Simulation summary

| crystal | space group | system | method | remark | result | measured |
|---|---|---|---|---|---|---|
| monoclinic Sc4N3 (scandium nitride) | C2/c | - | DFT-r2SCAN | - | magnetic moment per atom 0.00 Bohr magnetons per atom | - |
| tetragonal KSr3Ta4O12 (potassium strontium tantalum oxide) | P4/mmm | (111) facet | DFT-r2SCAN | - | specific surface energy 1.37 J m-2 | - |
| trigonal CuScS2 (copper scandium sulfide) | P3m1 | - | r2SCANh | without LO-TO splitting | highest optical phonon frequency at Γ 374 cm-1 | - |
| tetragonal HgBe4Te5 (mercury beryllium telluride) | I-4m2 | (118) facet | r2SCAN+rVV10 | - | specific surface energy 0.55 J m-2 | - |
| MgZn7Te8 | F-43m | - | DFT-r2SCAN | - | r2SCAN high-frequency relative permittivity 7.44 | - |
| monoclinic In3AsSe3 | Cm | - | r2SCAN+rVV10 | - | mass per unit volume 5.33 g cm⁻³; E_hull (compound itself excluded from the hull) 18 meV atom⁻¹; crystal binding energy relative to isolated atoms 3.30 eV/atom | - |
| Cu2CdGeSeS3 | Cm | - | DFT-r2SCAN | - | enthalpy of formation -0.49 eV/atom | - |
| monoclinic Ag2Ni4MnFePd2P6O24 | C2 | - | r2SCAN+U | - | mean atomic volume 11.2 A^3/atom | - |
| hexagonal Sr-Hg-Zn compound SrHgZn4 | P-6m2 | (11-21) facet | DFT-r2SCAN | - | specific surface energy 0.77 J m-2 | - |
| orthorhombic In3As2P | Cmc21 | wavelength: 850, thickness: 1500, diameter: 30, bias: 3, gap: HSE06, bands: hse06, hole mobility: 200 | HSE06, with r2SCAN's spin-orbit correction | with an input set by hand | calculated photodiode E_g 0.73 eV | - |
| tetragonal Ni-Cu compound Ni8Cu | I4/mmm | - | DFT-r2SCAN | - | bulk modulus B 213 GPa | - |
| tetragonal In3AlN4 (indium aluminum nitride) | I-42m | (112) facet | r2SCAN+rVV10 | may be polar | specific surface energy 2.57 J m-2 | - |
| trigonal Ti7Mg14O12N9 | P-3m1 | - | DFT-r2SCAN | - | bulk modulus B 202 GPa | - |
| orthorhombic Ca5Ti4O13 (calcium titanium oxide) | Cmc21 | - | DFT-r2SCAN | - | high-frequency relative permittivity 5.19; frequency of the softest optical mode at the Brillouin-zone center 45 cm-1; highest optical phonon frequency for q → 0 including the nonanalytic term 810 cm-1; mean wavenumber of the polar vibrational modes 54 cm-1 | - |
| monoclinic PbSb3OSe3SF | C2/m | - | HSE06+D3 | - | calculated E_g^dir 1.40 eV; bandgap calculated with spin–orbit coupling (SOC) 1.24 eV | - |
| trigonal BaGeSi | P3m1 | - | a fit to the RPA's screening (on r2SCAN's bands) | - | range-separation parameter 1.15 Å⁻¹ | - |
| α-quartz germanium dioxide | P3121 | - | r2SCAN+rVV10 | - | mass per unit volume 4.39 g cm⁻³; crystal binding energy relative to isolated atoms 5.05 eV/atom | density = 4.25 g/cm³ (hexagonal, 298 K), cohesive energy = 4.9094 eV per atom (hexagonal, 0 K) |
| OI-titanium dioxide | Pbca | - | HSE06+D3 | - | enthalpy of formation -3.13 eV/atom | TiO2 (phase not stated): formation enthalpy = -3.27 eV/atom (298 K) |
| tetragonal NdNi2Si2 (neodymium nickel silicide) | I4/mmm | - | DFT-PBEsol | - | dω/dP of the highest-frequency Γ-point mode 3.66 cm⁻¹ per GPa; Grüneisen constant of the highest-wavenumber vibration at the Brillouin zone centre 1.46; pressure derivative of the highest Raman-active phonon frequency 3.66 cm⁻¹ per GPa; lowest mode Grüneisen parameter among Γ-point phonons above 50 cm⁻¹ 1.32; bulk modulus under hydrostatic pressure 141 GPa; highest Γ-point phonon frequency without LO–TO splitting 355 cm-1 | - |
| Cs3Bi2V3O12 | P63 | - | DFT-r2SCAN | - | enthalpy of formation -2.21 eV/atom | - |
| monoclinic MnSb2S4 | C2/m | - | derived from Berry phases for the Born charges (r2SCAN+rVV10) | - | mean Born effective charge Z* of antimony 4.11 e | - |
| tetragonal Sc-Pd-Au compound Sc3Pd2Au4 | I4/mmm | spin-orbit: if heavy | the Boltzmann equation for a metal (on r2SCAN's electron-phonon coupling, with PBEsol's spin-orbit correction) | - | resistivity due to electron-phonon scattering at 300 K 17.26 μΩ cm; phonon-limited resistivity at 300 K along the most conductive direction (r2SCAN, with any spin-orbit correction) 15.55 μΩ cm; maximum-to-minimum directional resistivity ratio from r2SCAN with any spin-orbit coupling correction 1.42; electron mean free path λ at 300 K (r2SCAN, with any SOC correction) 9.3 nm; electron Drude lifetime τ_D at T = 300 K from r2SCAN, with spin–orbit correction if any 17.2 fs; ρ(300 K) for 8 nm × 8 nm wire (r2SCAN, SOC-corrected where applicable) 28.1 μΩ cm | - |
| DyRhZn2 | Fm-3m | - | DFT-PBEsol | - | mass per unit volume 10.03 g cm⁻³; Fermi-level density of states 0.96 per eV per atom | - |
| tetragonal Ni2Sm3B2N3 | I4/mmm | - | DFT-r2SCAN | 4f moments left out | magnetic moment per atom 0.00 Bohr magnetons per atom | - |
| tetragonal Ir8V3TaSc4Sb8 | P-4 | - | DFT-r2SCAN | - | shear modulus G 70 GPa; Young's modulus 182 GPa | - |
| cubic indium nitride | - | gap: HSE06, wavelength: 193, period: 100, width: 30, height: 150 | an index that was given by hand | with an index that was given by hand | 193 nm extinction ratio as a wire-grid polarizer 40.5 dB; WGP transmittance at 193 nm 27 %; thin-film refractive index (n) at λ = 193 nm 2.25; extinction coefficient κ of the film at a wavelength of 193 nm 1.29 | - |
| tetragonal Al2LiAsS2 | I-4 | temperature: 300 | Boltzmann equation in PET-MAD, on a structure that the potential relaxed and DFT didn't | - | relative coherence contribution to the lattice thermal conductivity at 300 K (BTE, machine-learned potential) 1.18 %; fractional four-phonon scattering rate Γ_4/Γ_tot of heat-carrying phonons at 300 K from the Boltzmann transport equation (BTE) using an ML interatomic potential 7.4 %; mean free path above which phonons carry half of the heat at 300 K (Boltzmann transport, machine-learned potential) 314.0 nm; lattice contribution to the a-axis thermal conductivity at 300 K (MLFF + BTE) 17.13 W m⁻¹ K⁻¹; κ_lat along the b axis at 300 K from the phonon Boltzmann equation with a machine-learned potential 17.13 W m⁻¹ K⁻¹; c-axis phonon thermal conductivity κ_ph at T = 300 K (Boltzmann transport equation, MLFF) 17.40 W m⁻¹ K⁻¹ | - |
| monoclinic HfTiS6 (hafnium titanium sulfide) | Pm | temperature: 300, mass of: Ti, mass: 178.5 | Boltzmann equation in r2SCAN+rVV10, with Ti's mass set to 178.5 | - | orientation-averaged phonon thermal conductivity at 300 K from the Boltzmann transport equation using r²SCAN and a modified mass for one element 6.12 W m⁻¹ K⁻¹; lattice thermal conductivity along the most conductive direction at 300 K (BTE, r2SCAN, atomic mass of one element changed) 11.38 W m⁻¹ K⁻¹; smallest principal component of the lattice thermal conductivity tensor at 300 K from the Boltzmann transport equation with r²SCAN and a modified mass for one element 1.01 W m⁻¹ K⁻¹; κ_L,max/κ_L,min at 300 K (r²SCAN, BTE, mass of one element modified) 11.23; orientationally averaged lattice thermal conductivity κ_l at 300 K with monoisotopic elements and mass substitution on one species (Peierls–Boltzmann equation, r2SCAN) 6.18 W m⁻¹ K⁻¹; mean relative phonon linewidth at 300 K (BTE, r2SCAN, one element's mass changed) 2.27 % | - |
| KPrS2 | R-3m | - | DFT-HSE06 | 4f levels left out | calculated E_g^dir 3.61 eV | - |
| orthorhombic Mg2Re4Si5 (magnesium rhenium silicide) | Ibam | (101) facet | DFT-r2SCAN | - | work function 4.10 eV | - |
| rhombohedral NiPtRh2O6 (nickel platinum rhodium oxide) | R3 | - | r2SCAN+U | the magnetic order is undecided | magnetic moment per atom 0.00 Bohr magnetons per atom | - |
| TaMoN | P4/nmm | - | DFT-r2SCAN | - | mean atomic volume 12.3 A^3/atom | volume = 12.34 Å³/atom (diffraction) |